DFT results

r2SCAN meta-GGA gives RbEuO₂ (space group R3̄m, #166) a maximum site-projected spin moment of 5.930 μB. MS-PBEl gives BaEuCu₂Se₂F₂ (space group P4mm, #99) (1 + 1 superlattice) a maximum site-projected spin moment of 6.640 μB. DFT (PBEsol) gives CrMoGe₂O₄ (space group R3̄m, #166) (1 + 1 superlattice) a maximum site-projected spin moment of 2.718 μB. SCAN+rVV10 predicts that SrFeO₂ (space group Cmcm, #63) has a maximum site-projected spin moment of 3.593 μB. In experiments on SrFeO2 (P4/mmm), the ordered moment is 3.6 μB (for Fe, at 10 K, by neutron diffraction, on a powder). r2SCAN meta-GGA predicts that KEuO₂ (space group R3̄m, #166) has a maximum site-projected spin moment of 5.926 μB. HSEsol gives Dy₂VAsO₈ (space group I4̄m2, #119) (1 + 1 superlattice) a maximum site-projected spin moment of 4.944 μB. MGGAC gives Rb₂MnBr₂Cl₂ (space group Cmm2, #35) (2 + 2 superlattice) (remark: not the ground state) a maximum site-projected spin moment of 4.579 μB. HSE03 predicts that MnPtS₄ (space group C2/m, #12) has a maximum site-projected spin moment of 3.492 μB.